## LiSrGaP$_2$ [No. 119], -2% uniaxial strain along [110]
DFT (PBEsol) results
mean atomic volume: 19 A^3/atom

## gallium phosphide (GaP) [No. 194], at 3 GPa
rSCAN results
calculated band gap: 0.0 eV
experimental value: GaP (phase not stated) at ambient pressure: band gap = 2.35 eV (indirect (X valley), Varshni Eg at 0 K)

## BSbO$_4$ [No. 82]
DFT (PBEsol) results
stiffness matrix element C33: 48.68 GPa
stiffness matrix element C44: 22.61 GPa
ν (Hill average): 0.253
speed of sound (longitudinal, polycrystalline): 3.890 km/s
transverse elastic wave velocity in the polycrystal: 2.236 km/s
Debye temperature (elastic): 312.9 K

## ordered Ta$_{0.5}$Nb$_{0.5}$C [No. 187]
DFT-LDA results
compression modulus: 310 GPa

## palladium (Pd)
DFT (PBE) results
mean atomic volume: 15 A^3/atom
experimental value: volume = 14.71 Å³/atom (diffraction)

## Au$_3$Cu [No. 221], +2% uniaxial strain along [001], other dimensions held
r2SCAN+D4 results
Fermi velocity averaged over the Fermi surface: 9.045 10⁵ m/s
energy difference ΔE with respect to the unstrained lattice: 3.548 meV atom⁻¹
axial stress under uniaxial loading (tensile positive): 3.625 GPa

## AlB5N6 [R32], -2% biaxial strain in the (0001) plane
DFT-LDA results
directional harmonic mean hole mass ⟨1/m$_h$*⟩⁻¹: 0.956 m₀

## La2YTaO7 [Cmmm], at 7.5 GPa
DFT (PBEsol) results
lattice parameter a: 7.233 Å
b-axis length: 10.75 Å
c: 3.887 Å
theoretical density: 7.250 g/cm^3
average distance from each atom to its closest neighbor: 2.115 Å
shortest Y–neighbor distance in the first coordination shell: 2.336 Å

## BiSb3Se3Te3, sheet, +2.4% biaxial strain in its plane
HSE06@PBE results
calculated band gap: 0.8 eV

## silver nitrite (AgNO$_2$) [No. 44]
r2SCAN meta-GGA results
remark: without LO-TO splitting
highest optical phonon frequency at Γ: 1321 cm⁻¹

## Ti2NiSn [Ama2], on the lattice of Mn2NiSn
DFT (PBE) results
average distance from each atom to its closest neighbor: 2.518 Å
average of the 12 shortest interatomic distances from the Ti site: 2.714 Å

## CaMgNF [No. 119]
PBE+rVV10L results
calculated minimum direct band gap: 0.928 eV

## MnFe$_2$Ni$_3$ [No. 51], -0.75% uniaxial strain along [001]
DFT (PBE) results
longest center-to-vertex distance in the Mn coordination polyhedron: 2.561 Å
average transverse strain: 1.133 %

## WSeTe [No. 186], +1% uniaxial strain along [11-20]
PBE+D3(BJ) results
remark: doubtful
effective mass of electrons: 0.43 m₀

## SRO (SrRuO$_3$) [No. 127]
DFT (PBE) results
mean atomic volume: 12 A^3/atom
experimental value: SrRuO3 (Pnma): volume = 12.08 Å³/atom (diffraction)

## Ti3V3C4Si2 [P3m1]
AM05 results
D(E) averaged from about 0.4 eV below to about 0.4 eV above E$_F$: 0.449 states/eV per atom